Simulation summary

* Pt9Au3Cd4 (Pm): DFT-PBE E_f -0.1 eV atom⁻¹
* LiEr2NS2 (P-3m1): DFT-r2SCAN E_f -2.0 eV atom⁻¹
* L21 Ni2TiSn: DFT-r2SCAN E_f -0.4 eV atom⁻¹; vs experiment: formation enthalpy -187 kJ/mol (298 K, direct reaction calorimetry)
* praseodymium phosphide (Fm-3m): DFT-PBEsol E_f -1.5 eV atom⁻¹
* Ag2Si2O5 (P21): DFT-r2SCAN E_f -2.0 eV atom⁻¹
* Ba2TeCl2 (P-3m1): r2SCAN+rVV10 E_f -2.6 eV atom⁻¹
* PbSnF8 (Cmmm): r2SCAN+rVV10 E_f -2.4 eV atom⁻¹
* Ca2NdMg4Ge4 (Immm): DFT-PBEsol E_f -0.6 eV atom⁻¹
* BeIn2S4 (P21/m): r2SCAN+rVV10 E_f -0.9 eV atom⁻¹
* Rh3Cd2Ge (Cmmm): DFT-r2SCAN E_f -0.4 eV atom⁻¹
* ZrNi4In (F-43m): DFT-r2SCAN E_f -0.4 eV atom⁻¹
* Na3Ag3Bi2 (R-3m): r2SCAN+rVV10 E_f -0.2 eV atom⁻¹
* Rb2H2TeO5 (P-1): DFT-r2SCAN E_f -1.4 eV atom⁻¹
* KAlF4 (P4/mbm): DFT-r2SCAN E_f -3.7 eV atom⁻¹
* ThSi2-type barium digermanide: DFT-PBE E_f -0.5 eV atom⁻¹
* vacancy-ordered double perovskite cesium zirconium bromide: rev-vdW-DF2 E_f -1.7 eV atom⁻¹; vs experiment: formation enthalpy -1665 kJ/mol (298 K)
* BaMg2I6 (P-31m): r2SCAN+rVV10 E_f -1.4 eV atom⁻¹
* TbCo2In (Pmma): DFT-r2SCAN E_f -0.3 eV atom⁻¹
* KIr2B2 (I4/mmm): DFT-r2SCAN E_f -0.3 eV atom⁻¹
* lead bromide iodide (Pnma): r2SCAN+rVV10 E_f -0.9 eV atom⁻¹
* HgTa2O6 (P-31m): r2SCAN+rVV10 E_f -2.5 eV atom⁻¹
* germanium monotelluride (Pnma): r2SCAN+D4 E_f 0.0 eV atom⁻¹; vs experiment: GeTe (R3m): formation enthalpy -49.5 kJ/mol (powder, 298 K)
* RhSi2 (Fm-3m): DFT-PBE E_f -0.5 eV atom⁻¹
* lutetium oxychloride (P4/nmm): r2SCAN+D4 E_f -3.4 eV atom⁻¹; vs experiment: LuOCl (phase not stated): formation enthalpy -227 kcal/mol (298 K)
* Cs3Ba5Au10Sn2 (R-3m): DFT-PBE E_f -0.6 eV atom⁻¹
* K2PtAs2 (Cmcm): r2SCAN+rVV10 E_f -0.6 eV atom⁻¹
* ErCr4Ga4Al4 (I4/mmm): DFT-r2SCAN E_f -0.3 eV atom⁻¹
* In4TiGe3O14 (P21/m): DFT-r2SCAN E_f -2.0 eV atom⁻¹
* Li3OI (P63/mmc): r2SCAN+rVV10 E_f -1.7 eV atom⁻¹
* Ag2CdGa2S5 (P21): DFT-r2SCAN E_f -0.7 eV atom⁻¹
* GeNCl (P4/nmm): r2SCAN+D4 E_f -0.4 eV atom⁻¹
* Ba3(BO3)As (P63/mmc): r2SCAN+rVV10 E_f -2.6 eV atom⁻¹